| crystal | space group | case | observed | method | remark | result |
|---|---|---|---|---|---|---|
| Ni3Pt | #221 | lattice fixed to that of MnNi3 | - | SevenNet-0 (machine-learned potential) | without LO-TO splitting | highest phonon wavenumber at q = 0 (without LO–TO splitting) 255 cm^-1 |
| VNi2TeO6 | #146 | - | - | PBE+U | - | unit-cell parameter a 5.235 angstrom; cell length c 14.08 angstrom |
| zinc-blende AlP | - | - | smallest direct gap = 3.62 eV (experimental value from Madelung's handbook) | HSEsol | - | theoretical Eg^dir 4.121 eV |
| ordered Ge0.75Si0.25 | #115 | +1.5% axial strain in the [100] direction | - | Tersoff (force field) | without LO-TO splitting | highest phonon wavenumber at q = 0 (without LO–TO splitting) 431 cm^-1 |
| PtGeSTe | #160 | - | - | r²SCAN | - | lowest optical phonon frequency at Γ (imaginary shown as negative) 80.34 cm^-1 |
| NbMoN2 | P-3m1 | - | - | GGA-PBEsol | without LO-TO splitting | highest phonon wavenumber at q = 0 (without LO–TO splitting) 611 cm^-1 |
| Cs2Ge2Cl3Br3 | Cm | - | - | GGA-PBEsol | - | electron band mass 0.14 m0 |
| ordered Sn0.25Si0.75C | #38 | -0.8% axial strain in the [100] direction | - | GFN1-xTB (tight binding) | - | theoretical Eg^dir 1.787 eV |
| In3Li | #221 | - | - | GGA-PBEsol | - | density 6.562 g/cm³; average nearest-neighbor distance ⟨dNN⟩ 3.156 angstrom; unit-cell parameter a 4.463 angstrom; mean bond length between the Li site and its 12 nearest neighbours 3.156 angstrom |
| AlBiYN3 | #44 | under 4 GPa | - | GGA-PBEsol | - | orientationally averaged effective hole mass (harmonic average) 0.361 m0 |
| VGeSi | #22 | lattice fixed to that of TiGeSi | - | GGA-PBEsol | - | density of states within about 0.2 eV of the Fermi energy 0.753 states/eV per atom |
| Li3Fe4NiO8 | C2/m | - | - | PBE+U | - | ΔHf -1.81 eV/atom |
| Mg3CdZn2Te6 | Pm | - | - | GGA-PBE | - | theoretical bandgap energy 1.18 eV |
| MoVSi4 | #12 | - | - | SCAN | - | density of states within about 0.2 eV of the Fermi energy 0.343 states/eV per atom |
| ordered PtGe0.5Si0.5 | #31 | under biaxial strain of +1% in the (010) plane | - | GGA-PBEsol | - | volume per atom 15.7 A^3/atom |
| ScCuO2 | #123 | - | - | GGA-PBE | - | ΔHf -1.76 eV/atom |
| ordered In0.5Al0.5As | #160 | under 8 GPa | - | LDA | - | theoretical Eg^dir 1.116 eV |
| Cu2WS4 | - | sheet, +4% uniaxial strain in its plane, at right angles to a shortest lattice vector | - | PET-OMat-S (machine-learned potential) | - | lowest optical phonon frequency at Γ (imaginary shown as negative) 89.47 cm^-1 |
| CsErSe4 | P4/nbm | - | - | SevenNet-l3i5 (machine-learned potential) | not the ground state | volume per atom 30.2 A^3/atom |
| InScY2Ba4Se10 | #8 | - | - | PET-OMat-S (machine-learned potential) | - | volume per atom 30.9 A^3/atom |
| ordered Na0.5Li0.5S | #156 | P3m1 site ordering, fraction of unlike pairs = 75% | - | MS2 | doubtful: it includes the strain energy of another functional's geometry | ΔHf -0.99 eV/atom |
| ZnNaO4 | #10 | - | - | GGA-PBEsol | - | volume per atom 10.7 A^3/atom |
| Sc3InN4 | C2/m | +1.5% uniaxial strain along [001] | - | GGA-PBE | - | largest N–ligand distance in the first coordination shell 2.353 angstrom; average strain perpendicular to the loading direction -0.280 % |
| Y2CdSe4 | P3m1 | at 0.5 GPa | - | GGA-PBE | - | orientationally averaged effective hole mass (harmonic average) 1.707 m0 |
| GaCu2ScO4 | #164 | under biaxial strain of -3% in the (0001) plane | - | r²SCAN | without LO-TO splitting | highest phonon wavenumber at q = 0 (without LO–TO splitting) 763 cm^-1 |
| Al3P2As | #156 | - | - | PBE+D3 | - | bulk modulus B0 79 GPa |
| Fe2Ru3Ni3 | Pmmm | -1.2% uniaxial strain along [010] | - | r²SCAN | - | magnetization M 0.98 μB per atom |
| Mo4S4SeTe3 | Pm | +1% biaxial strain in the (001) plane | - | PBE+D3(BJ) | - | electron band mass 0.68 m0 |
| ZnMgAsF | #156 | - | - | r2SCAN+SOC | - | orientationally averaged effective hole mass (harmonic average) 0.710 m0 |
| CdKSb | #129 | - | a = 4.778, c = 8.277 Å (tetragonal, powder XRD) | GGA-PBEsol | - | unit-cell parameter a 4.788 angstrom; cell length c 8.159 angstrom; density 4.853 g/cm³; average nearest-neighbor distance ⟨dNN⟩ 3.147 angstrom; minimum first-shell coordination distance d_min of Sb 2.949 angstrom; largest Sb–ligand distance in the first coordination shell 2.949 angstrom |
| ZrCu | #8 | under biaxial strain of +2.4% in the (100) plane | - | MACE-MPA-0 (machine-learned potential) | - | ΔE vs. the undeformed cell 5.055 meV/atom; average in-plane stress (tensile positive) 1.991 GPa |
| CdTe | - | under biaxial strain of +0.5% in the (110) plane | - | Stillinger-Weber (force field) | - | ΔE vs. the undeformed cell 0.295 meV/atom; average in-plane stress (tensile positive) 0.273 GPa |